Simulation summary

At the DFT-LDA level, BiAgOSe in P4/nmm ((110)-plane biaxial strain: +1.5%) shows a computed E_gap of 0.21 eV. As measured, unstrained BiAgOSe (P4/nmm) has a band gap of 0.96 eV (powder, optical characterization).